Calculated properties

Q: What does GGA-PBEsol give for tetragonal BrCl5K2Mn (#107)?
A: The computed band-gap energy is 0.87 eV.

Task: estimate the HSE result for tetragonal AgLiAl2Se4 (silver lithium aluminum selenide) (#82).
Answer: computed band-gap energy 3.12 eV

Q: What does HSE give for orthorhombic CuLa2PS5 (#46)?
A: The computed band-gap energy is 2.64 eV.

Task: estimate the HSE result for trigonal CaAg2S2 (calcium silver sulfide) (#164).
Answer: computed band-gap energy 1.88 eV

Task: estimate the vdW-DF3-opt1 result for YScCdAg (F-43m).
Answer: computed band-gap energy 0.00 eV

Q: What does HSEsol give for rhombohedral ordered Mg0.2Cd0.8S0.6Te0.4 (#160) (on the lattice of MgZn4S3Te2)?
A: The computed band-gap energy is 1.08 eV.

Q: What does DD-r2SCANH give for monoclinic Sc4TiO8 (scandium titanium oxide) (#12) (-0.75% biaxial strain in the (010) plane)?
A: The computed band-gap energy is 5.23 eV.

Q: What does HSE06+D3(BJ) give for trigonal ordered W0.5Mo0.5S1.5Se0.5 (#156) (at 1 GPa)?
A: The computed band-gap energy is 1.07 eV.

Q: What does DSH give for hexagonal BrLi10N3 (#187) (+2% biaxial strain in the (0001) plane, other dimensions held)?
A: The computed band-gap energy is 3.07 eV.

Task: estimate the HSE result for triclinic Ca2V2O7 (calcium vanadium oxide) (#2).
Answer: computed band-gap energy 4.55 eV
Measurements on it find a band gap of 2.67 eV (powder, UV-visible absorption edge).

Q: What does r²SCAN give for BaSrAsI (R3m) (+0.8% biaxial strain in the (11-20) plane)?
A: The computed band-gap energy is 1.70 eV.

Task: estimate the HSE result for monoclinic Au-Sn-Bi compound AuSn2Bi (#12).
Answer: computed band-gap energy 0.00 eV

Task: estimate the B3LYP result for rhombohedral In2MgO6Si (#146).
Answer: computed band-gap energy 4.39 eV

Q: What does rev-vdW-DF2 give for tetragonal ordered RuNiGe0.5Si0.5 (#99)?
A: The computed band-gap energy is 0.00 eV.

Task: estimate the HSE result for rhombohedral FeScF6 (iron scandium fluoride) (#148) (on the lattice of FeAuF6).
Answer: computed band-gap energy 5.35 eV

Q: What does DFT-LDA give for monoclinic Sc5InN6 (scandium indium nitride) (#10)?
A: The computed band-gap energy is 0.41 eV.

Q: What does PBEsol+D3(BJ) give for orthorhombic Ag3Sb (silver antimonide) (#59)?
A: The computed band-gap energy is 0.00 eV.
When Ag3Sb (phase not stated) is measured, the band gap is 0 eV (metallic, no gap).

Q: What does HSE12 give for monoclinic Ca-Sn-Al compound Ca2Sn3Al (#8) (on the lattice of Ca2Ga3Al)?
A: The computed band-gap energy is 0.00 eV.

Task: estimate the HSE result for tetragonal LaZr2NbO8 (lanthanum zirconium niobium oxide) (#82).
Answer: computed band-gap energy 5.14 eV

Task: estimate the DD-RSH-CAM result for cubic Li2SrOsO6 (lithium strontium osmium oxide) (#225).
Answer: computed band-gap energy 2.50 eV

Task: estimate the HSE result for trigonal In2NP (#156) (-1.5% biaxial strain in the (0001) plane).
Answer: computed band-gap energy 0.00 eV

Q: What does evGW0@r2SCAN give for monoclinic Ga2Na2O2SSe (#6)?
A: The computed band-gap energy is 4.52 eV.

Task: estimate the HISS result for tetragonal Cu4ZrS4 (copper zirconium sulfide) (#121) (+1.6% biaxial strain in the (110) plane).
Answer: computed band-gap energy 3.23 eV

Q: What does WC give for tetragonal BaAg2As2 (barium silver arsenide) (#139) (on the lattice of BaAg2Si2)?
A: The computed band-gap energy is 0.00 eV.